Simulation summary

Crystal; Space group; lab value; Functional; Remark; Result
Cs2KMnF6; Fm-3m; -; PBEsol; -; heat of formation -2.71 eV atom⁻¹
C14 YOs2; P63/mmc; -; SCAN; -; volume 17.5 Å³ per atom
Ag2In2GeSe6; Cc; volume 25.76 Å³/atom (diffraction); LDA; -; volume 24.5 Å³ per atom
zinc-blende ZnSe; F-43m; static permittivity 9.2 (300 K); HSEsol; -; total (electronic + ionic) dielectric constant 9.0
Ba(IO3)2·H2O; C2/c; volume 14.91 Å³/atom (diffraction); PBE; -; volume 15.9 Å³ per atom
cementite (Fe3C); Pnma; volume 9.70 Å³/atom (340 K, diffraction); vdW-DF-cx; -; volume 9.1 Å³ per atom
α-InCl; P213; -; HSEsol; -; calculated direct band gap 2.57 eV
MnWO4; P2/c; -; PBE; the highest polar mode's; TO phonon wavenumber at the Brillouin zone centre 782 cm⁻¹
α-Al2O3; -; a = 4.76 Å (α, powder, X-ray diffraction); PBE+D3; -; "lattice parameter a 4.780 Å; c-axis lattice parameter 13.038 Å"
L21 Ni2NbAl; -; -; PET-OMat (a learned potential that was trained on PBE), at its own relaxed structure and not DFT's; -; volume 13.4 Å³ per atom
ThCr2Si2-type LaPd2As2; -; -; vdW-DF3-opt2; -; "lattice parameter a 4.324 Å; c-axis lattice parameter 10.402 Å"
LiSrBO3; P21/c; a = 6.476, b = 6.684 Å (diffraction, on the paper's own axes); r2SCAN; -; "lattice parameter a 6.494 Å; b-axis length 6.690 Å; c-axis lattice parameter 7.705 Å; interaxial angle β 122.87 °"
Li2In2SiSe6; Cc; volume 25.07 Å³/atom (296 K, diffraction); BLYP; -; volume 28.6 Å³ per atom
L12 PdCu3; Pm-3m; a = 3.662 Å (α', ordered Cu3Au type); vdW-DF3-opt2; -; lattice parameter a 3.691 Å
CoP2; P21/c; a = 5.55, b = 5.54, c = 5.61 Å (powder, on the paper's own axes); B3LYP; -; "lattice parameter a 5.593 Å; b-axis length 5.601 Å; c-axis lattice parameter 5.644 Å; interaxial angle β 114.68 °"
EuOs4Sb12; Im-3; Debye temperature 304 K (filled skutterudite, single crystal, calorimetric, with separate Einstein mode); B3LYP; -; TD 282 K